First-principles data

formula	space group	case	experiment	functional	atomic volume [Å³/atom]
WPd7	I4/mmm	-	-	GFN1-xTB (tight binding)	15.8
HfCrNaTe4	Cm, #8	non-spin-polarized	-	GGA-PBEsol	26.5
Mo2As3	C2/m	-	-	r²SCAN	17.4
Zn4CdS2Se3	I-4m2, #119	-	-	HSE06	22.9
Pd3Cu3Au2	Cmmm	-	-	SevenNet-l3i5 (machine-learned potential)	14.8
Ga3Mo2Si	Fdd2, #43	-	-	r²SCAN	17.2
In3Al4As4Bi3	R3m, #160	-	-	GGA-PBEsol	28.9
Sn3Pt2	P2_1/m, #11	-1.5% (010) biaxial strain	unstrained Sn3Pt2 (P63/mmc): volume 21.08 Å³/atom (diffraction)	r²SCAN	22.7